Calculations on Mn$_3$FePt$_4$ intermetallic [P4/mmm] (in the Mn$_3$FeCo$_4$ lattice) with PBEsol yield a net magnetization of 1.39 μB/atom.
With PET-MAD-S 1.6 (machine-learned potential), we obtain for AgAlClBr3 [P1] a lowest zone-center optical phonon frequency (negative if imaginary) of 30.52 cm-1.
Calculations on the iron iridium boride Fe$_2$IrB$_3$ [R32] with r2SCAN yield a mass per unit volume of 10.40 g/cm3, a ⟨d$_{NN}$⟩ of 2.040 Å, an a-axis lattice constant of 4.805 Å, a c-axis length of 8.057 Å and an Ir-site bond length averaged over the 6 nearest neighbours of 2.124 Å.
Calculations on ordered Ca$_3$Si$_{0.5}$Ge$_{0.5}$O [P4/mmm] with PBEsol yield a bulk modulus K of 64 GPa.
With PBEsol+DMFT, we obtain for the chromium nickel sulfide CrNi$_3$S$_4$ [P$\bar{4}$3m] a calculated band-gap energy of 0.00 eV.
With B3LYP, we obtain for the lithium lutetium nickel silicide LiLuNiSi [F$\bar{4}$3m] a G$_H$ of 47.94 GPa, a Young's modulus (Voigt–Reuss–Hill average) of 123.8 GPa, an elastic tensor component C$_{11}$ of 161.6 GPa, an elastic tensor component C$_{12}$ of 67.33 GPa, an elastic tensor component C$_{44}$ of 48.48 GPa and a Poisson's ratio from the Hill-averaged bulk and shear moduli of 0.291.
Calculations on AuCu2GaS4 [I-42m] (+1% biaxial strain in the (001) plane) with PET-OMat-S (machine-learned potential) yield an energy relative to the unstrained structure of 0.721 meV atom⁻¹ and an average in-plane normal stress (+ tensile, − compressive) of 0.607 GPa.
With EAM (force field), we obtain for W$_2$Ag intermetallic [Fmmm] a G$_H$ of 82.63 GPa, a Young's modulus (Voigt–Reuss–Hill average) of 218.2 GPa, a Poisson's ratio from the Hill-averaged bulk and shear moduli of 0.321, an aggregate compressional wave velocity V$_P$ of 4.473 km/s, an isotropic aggregate V$_S$ of 2.299 km/s and a Debye temperature from elastic constants of 299.1 K.
With MACE-MPA-0 (machine-learned potential), we obtain for ordered In$_{0.6}$Ga$_{0.4}$N [I$\bar{4}$m2] a lowest zone-center optical phonon frequency (negative if imaginary) of 76.73 cm-1.
Calculations on WCu3 [Pmmn] (on the lattice of WNi3) with HSE03 yield a calculated band-gap energy of 0.00 eV.
With r2SCAN, we obtain for Ag2HgGeSOTe2 [P1] (remark: doubtful: it relaxed to a cell whose proportions differ from the given one's by over 8%) a volume per atom of 24.4 Å³ per atom.
Calculations on MnAl [Imma] (no spin) with PBEsol yield a density of electronic states g(E) within roughly 0.4 eV on either side of the Fermi level of 1.318 states/eV per atom and an E − E$_{FM}$ (FM-initialized reference) of 119.2 meV per Mn atom.
Calculations on Cu2DySi2 [I4/mmm] (under uniaxial strain of +2% in the [001] direction, other dimensions fixed) with PBEsol yield a stress along the uniaxial loading direction (positive for tension) of 4.349 GPa.
Calculations on ordered Cd$_{0.875}$Zn$_{0.125}$S$_{0.875}$Se$_{0.125}$ [R3m] with Stillinger-Weber (force field) yield a bulk modulus K of 63 GPa.
Calculations on ordered In$_{0.6}$Ga$_{0.4}$P$_{0.4}$As$_{0.6}$ [Cm] with MACE-MPA-0 (machine-learned potential) yield a bulk modulus K of 61 GPa.
With MACE-MPA-0 (machine-learned potential), we obtain for Li3CrO3H3 [R3] (remark: without LO-TO splitting) a maximum zone-center phonon frequency (no LO-TO splitting) of 1450 cm-1.
Calculations on the aluminum sulfide Al$_2$S$_3$ [Imm2] with WC yield a m$_e$* of 0.42 m_e.
Calculations on C$_{15}$H$_{26}$O$_3$S [P1] (pressure: 1 GPa) with rVV10 (remark: doubtful: the cell may not be fully relaxed) yield a volume per atom of 7.6 Å³ per atom. When C15H26O3S (P1) at ambient pressure is measured, the volume is 8.56 Å³/atom (293 K, diffraction).
With HSE06+D3(BJ), we obtain for PdNS2F6 [Cmmm] (remark: doubtful: it includes the strain energy of another functional's geometry) a formation energy from the elements of -0.75 eV/atom.
With vdW-DF2, we obtain for the niobium vanadium sulfide NbVS$_4$ [C2/m] a net magnetization of 0.28 μB/atom.
Calculations on IrCoAl$_2$ intermetallic [P4/mmm] with SCAN yield a calculated band-gap energy of 0.00 eV.
Calculations on the potassium scandium niobium oxide KSc$_2$NbO$_6$ [R3] with LDA yield a volume per atom of 12.2 Å³ per atom.
With vdW-DF3-opt2, we obtain for In2PSb [P-4m2] a formation energy from the elements of 0.12 eV/atom.
Calculations on Mg4HgSe5 [R-3m] with r2SCAN yield a m$_e$* of 0.32 m_e.
Calculations on the strontium iron cobalt carbide Sr$_6$FeCoC$_8$ [P$\bar{1}$] with PBEsol yield a net magnetization of 0.06 μB/atom.
With PET-MAD-S 1.6 (machine-learned potential), we obtain for WRuIr2O8 [Cmm2] a lowest zone-center optical phonon frequency (negative if imaginary) of 128.2 cm-1.
With revTPSS, we obtain for ordered Hf$_{0.25}$Ti$_{0.75}$Se$_2$ [C2/m] a calculated band-gap energy of 0.00 eV.
Calculations on the nickel silicide Ni$_7$Si [Fm$\bar{3}$m] (uniaxial [111] strain of +2.4%) with PBEsol+DMFT yield a largest lasting magnetic moment of any d shell in the paramagnetic regime of 0.266 μB, a maximum instantaneous local moment of a d shell of 1.043 μB and a quasi-particle mass in units of the bare band mass of 1.868.
With mTASK, we obtain for CdCu$_2$SiS$_2$Se$_2$ [C2] (+1.5% [100]/[010] shear strain) a calculated band-gap energy of 1.83 eV.
Calculations on Nb$_4$Mo$_8$IrRh$_3$ intermetallic [Cm] (-3% (001) biaxial strain) with PBEsol yield a density of electronic states g(E) within roughly 0.4 eV on either side of the Fermi level of 1.041 states/eV per atom, an energy relative to the unstrained structure of 50.32 meV atom⁻¹ and an average in-plane normal stress (+ tensile, − compressive) of -18.10 GPa.
With HSE06+D3, we obtain for C$_2$H$_6$N$_{10}$S$_2$ [P$\bar{1}$] ((001) in-plane biaxial strain of +1%, no out-of-plane cell relaxation) a ⟨d$_{NN}$⟩ of 1.249 Å, a minimum distance from C to its nearest neighbors of 1.327 Å and a longest C bond length in the first coordination shell of 1.446 Å.
Calculations on ScV2 [P6/mmm] (+2% biaxial strain in the (0001) plane) with PBEsol+DMFT yield a largest lasting magnetic moment of any d shell in the paramagnetic regime of 0.385 μB, a maximum instantaneous local moment of a d shell of 2.015 μB and a quasi-particle mass in units of the bare band mass of 1.373.